LiPd2BiO4 (P4/nmm): calculated and measured properties

Lattice constant a. Calculations give 6.986 Å with PBE. Measurements give 6.911 Å (diffraction).

Lattice constant c. Calculations give 4.42 Å with PBE. Measurements give 4.356 Å (diffraction).

Volume. Calculations give 13.46 Å³/atom with PBE, 13.54 Å³/atom with SevenNet-0 (machine-learned potential), 13.15 Å³/atom with HSE06 and 13.01 Å³/atom with r2SCAN. In the lab it is 13.00 Å³/atom (diffraction).